DFT results

ZnWO4 [P2/c] | HSE06 | elastic constant C33: 296 GPa | elastic constant C44: 63.0 GPa | elastic constant C66: 16.7 GPa
parascandolaite (KMgF₃) | PBE | energy of formation: -3.27 eV/atom
T′-Nd₂CuO₄ | r²SCAN+rVV10 | lattice constant a: 3.938 Å | lattice constant c: 12.207 Å; vs observed: a = 3.943, c = 12.155 Å (X-ray powder diffraction)
cubic AlSb [F4̄3m, #216], on the r2SCAN+rVV10 structure | G0W0 and the Wannier-Mott model, for the lowest exciton, which may be dark or indirect (remark: estimated for the indirect exciton, with the direct one at 2.51 eV, and with the binding by the Wannier–Mott model) | calculated optical gap: 1.98 eV; vs observed: band gap 1.68 eV (27 K)